Benchmark for CaCd2P2 (P-3m1)

Lattice constant a. Calculations give 4.316 Å with DFT-PBE, 4.291 Å with DFT-r2SCAN and 4.252 Å with DFT-PBEsol. Measurements give 4.277 Å (diffraction).

Lattice constant c. Calculations give 7.062 Å with DFT-PBE, 6.93 Å with DFT-PBEsol and 7.047 Å with DFT-r2SCAN. In the lab it is 7.031 Å (diffraction).